First-principles data

formula, symmetry, system, method, remark, result, experiment
RuSb4, "P21/c, No. 14", -, r2SCAN meta-GGA, -, computed band gap 0.00 eV, -
LiRbO, "P63/mmc, No. 194", -, optB88-vdW, -, volume 15.8 Å³/atom, LiRbO (Pnma): volume 17.11 Å³/atom (diffraction)
ordered Ge0.5Si2.5N4, "I-4, No. 82", +0.75% (100) biaxial strain, GFN1-xTB (tight binding), -, computed smallest direct gap 3.771 eV, -
AlInCu3O6, "R3m, No. 160", -, RPBE, -, density of states within about 0.4 eV of the Fermi level 0.613 states/eV per atom; spin polarisation near the Fermi level -42.67 %; largest spin moment on one atom 0.562 μB, -
CdHg4SeTe4, "R3m, No. 160", -, PBEsol0, -, computed smallest direct gap 0.477 eV, -
SnMgLi2, "P4/mmm, No. 123", -, r2SCAN meta-GGA, -, formation energy -0.29 eV/atom, -
Cu3Au-type Ir3Ta, -, -, DFT (PBE), -, elastic constant C44 253.1 GPa; Poisson's ratio (Hill average) 0.238; longitudinal speed of sound in a polycrystal 5.386 km/s; transverse speed of sound in a polycrystal 3.160 km/s; elastic Debye temperature 421.9 K, -
AlIn2N2Sb, "Imm2, No. 44", -, r2SCAN meta-GGA, -, density of states within about 0.2 eV of the Fermi level 0.171 states/eV per atom, -
ordered Hf0.25Zr0.75O2, "P-42m, No. 111", -3% (110) biaxial strain, HSE06 hybrid DFT, -, computed smallest direct gap 5.753 eV, -
Ni4AlSi, P-6m2, on the lattice of Ni4InSi, DFT (PBE), -, computed band gap 0.00 eV, -
Hf2ZrSe6, P-3m1, -2.4% biaxial strain in the (0001) plane, PET-OMat-S+D3(BJ) (machine-learned potential), -, "energy relative to the unstrained cell 12.01 meV/atom; mean in-plane stress, positive in tension -3.306 GPa", -
rock-salt scandium(III) nitride, "Fm-3m, No. 225", +3% (111) biaxial strain, DFT-LDA, -, lowest optical phonon at the zone centre (negative if imaginary) 257.2 cm⁻¹, -
Ge2Bi2Se2Te3, Cm, -, DFT (PBE), -, computed smallest direct gap 0.272 eV, -
SnZnTe2, -, "sheet, +3% biaxial strain in its plane", DFT (PBE), -, mean electron effective mass 0.12 m_e, -
AlGaIn2N4, "P-4m2, No. 115", -, DFT (PBEsol), -, volume 13.0 Å³/atom, -
rutile hafnium dioxide, -, +3.6% uniaxial deformation along [100], HSEsol, -, computed smallest direct gap 5.476 eV, unstrained HfO2 (phase not stated): smallest direct gap 5.9 eV
Ni4B3, C2/c, -1% biaxial strain in the (100) plane, DFT (PBE), -, lattice constant a 6.429 Å; lattice constant b 4.847 Å; lattice constant c 7.769 Å; density 7.507 g/cm³; mean distance to the nearest neighbour 1.976 Å; shortest distance from B to its first shell of neighbours 1.869 Å, "Ni4B3 (C2/c): a = 6.428, b = 4.88, c = 7.819 Å (crystal structure refinement, on the paper's own axes); unstrained Ni4B3 (monoclinic, C2/c): density 7.43 g/cm³ (theoretical density)"
ZrCuLiS3, "Cmcm, No. 63", +2.25% (001) biaxial strain, DFT (PBE), -, "energy relative to the unstrained cell 5.701 meV/atom; mean in-plane stress, positive in tension 2.228 GPa", -
Co3MgO4, "P3m1, No. 156", -, RPBE, doubtful, net magnetic moment 1.11 μB/atom, -
VO2 (vanadium(IV) oxide), "I41/amd, No. 141", -, MACE-MPA-0 (machine-learned potential), without LO-TO splitting, highest zone-center phonon frequency 416 cm-1, "VO2 (low-temperature phase, P21/c): highest zone-centre phonon 710 cm⁻¹ (infrared-active, E perpendicular to a_m, infrared spectroscopy)"
InCu2Ag, "F-43m, No. 216", -, PET-OMat-S (machine-learned potential), -, volume 15.9 Å³/atom, -
TiNb5W2C4, Pm, +1.6% uniaxial strain along [001], DFT (PBEsol), -, longest distance from Nb to its first shell of neighbours 2.233 Å; mean transverse strain -0.428 %, -
H2TiWO6, "R3, No. 146", -, DFT (PBEsol), -, hole mass (harmonic mean over directions) 0.973 m_e, -
Ga4SiO8, "C2/m, No. 12", -, MACE-MPA-0 (machine-learned potential), -, formation energy -2.17 eV/atom, -
TiSnSr2O6, "Pmm2, No. 25", -, SevenNet-l3i5 (machine-learned potential), -, volume 13.2 Å³/atom, -
Sn3Si5, P-43m, -, PET-OMat-S (machine-learned potential), -, bulk modulus 61 GPa, -
Sn2Cu3Ag3, "Pm, No. 6", -, PET-OMAD-S (machine-learned potential), -, shear modulus (Hill average) 32.49 GPa; Young's modulus (Hill average) 88.21 GPa, -
CrNbO4, I-4m2, -0.5% biaxial strain in the (110) plane, DFT (PBEsol), "doubtful: differences from other cells or methods may come from unequal k-meshes, smearings or other settings", largest spin moment on one atom 2.313 μB, -
VTa6C7, "Immm, No. 71", -, r2SCAN meta-GGA, -, density of states within about 0.4 eV of the Fermi level 0.367 states/eV per atom, -
ordered Mg0.5Zn0.5Br2, -, "ultrathin sheet, using the MgCdBr4 cell parameters", HSE03, -, ionization energy 7.98 eV, -
BaSrRu2O6, Fm-3m, -, DFT (PBEsol), -, density of states within about 0.2 eV of the Fermi level 0.612 states/eV per atom; spin polarisation near the Fermi level 5.77 %; largest spin moment on one atom 0.962 μB, -
Sn2Si, "Imma, No. 74", +1% uniaxial deformation along [010], r2SCAN meta-GGA, -, "density of states within about 0.2 eV of the Fermi level 0.057 states/eV per atom; energy relative to the unstrained cell 0.824 meV/atom; uniaxial stress, positive in tension 0.886 GPa", -